Computed values

With PET-OMat-S (machine-learned potential), we obtain for ordered KNaSi0.25Ge0.75As2 in C2 ((001) in-plane biaxial strain of -1.2%) a mean atomic volume of 28.7 Å^3/atom.

With PET-OMAD-S (machine-learned potential), we obtain for GeNi2PdSi2 in P4mm (under an applied pressure of 4 GPa) a mean atomic volume of 12.4 Å^3/atom.

When unstrained Ge (Fd-3m) is measured, the volume is 22.63 Å³/atom (diffraction). Calculations on hexagonal-diamond germanium in P63/mmc ((10-10) in-plane biaxial strain of -1.6%) with MACE-MPA-0+D3(BJ) (machine-learned potential) yield a mean atomic volume of 22.5 Å^3/atom.

With SevenNet-0 (machine-learned potential), we obtain for InN2Y in P4/nmm a mean atomic volume of 13.9 Å^3/atom.

Experiment gives AlAs (F-43m) a volume of 22.67 Å³/atom (diffraction). Calculations on wurtzite aluminum arsenide with GFN1-xTB (tight binding) yield a mean atomic volume of 21.7 Å^3/atom.

Calculations on AlMg in R-3m (+1.5% uniaxial strain parallel to [1-100]) with EAM (force field) yield a mean atomic volume of 19.3 Å^3/atom.

Calculations on GaInMn2O5 in P63/mmc with PBE+U yield a mean atomic volume of 13.0 Å^3/atom.

With PET-MAD-S 1.6 (machine-learned potential), we obtain for HfZn3 in P63/mmc a mean atomic volume of 15.5 Å^3/atom.

Calculations on Mg2OS in P4/mmm ((001) in-plane biaxial strain of +1%) with BLYP yield a mean atomic volume of 14.9 Å^3/atom.

When InTe (Fm-3m) is measured, the volume is 29.22 Å³/atom (diffraction). With MACE-MPA-0+D3(BJ) (machine-learned potential), we obtain for indium monotelluride (InTe) in P63/mmc a mean atomic volume of 35.3 Å^3/atom.

With PET-OMat-S (machine-learned potential), we obtain for ordered Si0.5Sn0.5 in P63/mmc a mean atomic volume of 23.3 Å^3/atom.

Experiment gives LiBr (Fm-3m) a volume of 20.81 Å³/atom (diffraction). With PBE+D3, we obtain for B1 lithium bromide a mean atomic volume of 20.1 Å^3/atom.

With DFT (PBE), we obtain for ordered In0.5Al0.5N in P3m1 a mean atomic volume of 13.3 Å^3/atom.

Calculations on FeRu in Pm-3m (-1% biaxial strain in the (001) plane) with DFT (PBEsol) yield a mean atomic volume of 12.5 Å^3/atom.

Calculations on ordered Ni2Si0.5Ge0.5 in P-6m2 with RPBE yield a mean atomic volume of 11.8 Å^3/atom.

With SevenNet-0 (machine-learned potential), we obtain for Co9Mo in P-6m2 a mean atomic volume of 11.6 Å^3/atom.